Within PBEsol, TbAs (Fm-3m) (-0.75% biaxial strain in the (001) plane) is found to have a D(EF) of 2.580 states/eV per atom, an average Fermi velocity of 0.520 10⁵ m/s, a spin polarization P close to the Fermi level of -94.94 %, a maximum local spin moment of 5.806 μ_B, a strain energy of 1.997 meV/atom and a mean biaxial stress (tension positive) of -1.575 GPa. As measured, unstrained TbAs (Fm-3m) has an ordered moment of 7.7 μB (powder, for Tb, neutron diffraction).
Within MACE-MPA-0 (machine-learned potential), Sr2BiNbO6 (No. 123) is found to have an atomic volume of 15.9 Å^3/atom.
Within PBEsol, Sr3V2O5Br2 (No. 139) is found to have a mean density of states in a window of roughly ±0.4 eV centred on EF of 0.415 states/eV per atom, a spin polarization P close to the Fermi level of 84.96 % and a maximum local spin moment of 1.759 μ_B.
Within PBEsol, β-Sn3N4 (No. 176) is found to have a lattice constant a of 8.831 angstrom, a c of 3.435 angstrom, a mass density of 5.899 g/cm3, an average nearest-neighbor distance of 2.030 angstrom, a distance from nitrogen to the closest atom in its first coordination shell of 2.024 angstrom and a longest center-to-vertex distance in the N coordination polyhedron of 2.063 angstrom. As measured, Sn3N4 (γ, spinel, Fd-3m) has a density of 7.42 g/cm³.